## cubic potassium hexafluoromanganate(IV)
MACE-MPA-0 (machine-learned potential) results
volume per atom: 16.6 Å3/atom

## ZrCl4 (P2/c)
PET-MAD-S 1.6+D3(BJ) (machine-learned potential) results
volume per atom: 27.4 Å3/atom
experiment: volume 27.82 Å³/atom (diffraction)

## rhombohedral BaNb3O6 (R3m, rhombohedral), uniaxial strain ε = +0.5% along [0001]
PBEsol results
a-axis lattice constant: 12.14 Å
lattice parameter c: 2.868 Å
volumetric mass density: 6.968 g/cc
average nearest-neighbour interatomic distance: 2.118 Å
shortest bond length from Nb to its first coordination sphere: 2.062 Å
longest Nb bond length in the first coordination shell: 2.193 Å
experiment: unstrained BaNb3O6 (R3m): a = 11.433, c = 3.495 Å (diffraction)

## cubic manganese arsenide (Fm-3m, cubic)
LDA results
near-Fermi-level density of states (DOS, window half-width ≈ 0.2 eV): 0.750 states/eV per atom
Fermi-surface average of v_F: 5.533 10⁵ m/s
spin polarization near the Fermi level: -22.81 %
maximum local spin moment: 3.011 μB
total energy with respect to the Pnma structure: 394.4 meV/atom
experiment: MnAs (NiAs type, P63/mmc): ordered moment 3.4 μB (for Mn)

## alpha-ferrous sulfate (Cmcm, orthorhombic), uniaxial strain ε = +1.2% along [100]
PBE results
maximum local spin moment: 3.339 μB
ΔE vs. the undeformed cell: 0.570 meV/atom
uniaxial stress σ (positive in tension): 1.043 GPa
experiment: unstrained FeSO4 (CrVO4 type, Cmcm): ordered moment 4.1 μB (for Fe)

## YAl2N3 (P-3m1)
PET-MAD-S 1.6 (machine-learned potential) results
compression modulus: 208 GPa

## monoclinic silver (C2/m, monoclinic), +2.4% equibiaxial strain in (001), other strain components zero
MS2 results
computed electronic band gap: 0.00 eV
experiment: unstrained Ag (Fm-3m): band gap 0 eV (a metal, no gap)

## Ga4AlSbAs4 (I-4m2)
PBE+D3 results
remark: doubtful: the gap is so narrow that the bands may be inverted
hole effective mass (harmonic mean over directions): 0.063 m0

## orthorhombic Ti2IrCo2Al (Amm2, orthorhombic), (100) in-plane biaxial strain of +1.5%
PBEsol results
volume per atom: 13.3 Å3/atom

## α-cristobalite silica (P43212, tetragonal)
PBE0@PBE results
computed electronic band gap: 8.17 eV
experiment: SiO2 (phase not stated): band gap 9.0 eV (indirect)

## silicon-III, (001) in-plane biaxial strain of -2%
PET-OMAD-S (machine-learned potential) results
remark: without LO-TO splitting
ω_max(Γ): 485 cm⁻¹
experiment: unstrained Si (Fd-3m): highest zone-centre phonon 521 cm⁻¹ (at room temperature, by Raman spectroscopy)

## trigonal NbSi5C6 (P3m1, trigonal), (0001) in-plane biaxial strain of -0.8%
GFN1-xTB (tight binding) results
near-Fermi-level density of states (DOS, window half-width ≈ 0.4 eV): 0.297 states/eV per atom
ΔE vs. the undeformed cell: 1.981 meV/atom
average in-plane stress (tensile positive): -3.501 GPa

## cubic lithium thioantimonate (I-43m, cubic)
rSCAN results
hole effective mass (harmonic mean over directions): 0.764 m0

## alpha-Sn (Fd-3m)
GFN1-xTB (tight binding) results
Vickers hardness (empirical model): 2.568 GPa
longitudinal sound velocity v_l (polycrystalline): 3.774 km/s
speed of sound (shear waves, polycrystal): 1.724 km/s
elastic-constant Debye temperature T_D: 177.8 K
experiment: Debye temperature 210 K (gray, calorimetric, low-temperature limit); Sn (I41/amd): Vickers hardness 0.05 GPa, transverse speed of sound 1.67 km/s (298 K); Sn (white, I41/amd): longitudinal speed of sound 3.3 km/s (298 K)

## cassiterite (tin dioxide), uniaxial strain ε = -1% along [001]
HSE06@PBE results
computed smallest valence-to-conduction band gap at the same k-point: 2.795 eV
experiment: unstrained SnO2 (rutile, P42/mnm): band gap 3.8 eV (powder, UV-vis-NIR diffuse reflectance)

## orthorhombic HfGeZr2S8 (C222, orthorhombic)
PBEsol results
remark: doubtful
hole effective mass (harmonic mean over directions): 0.650 m0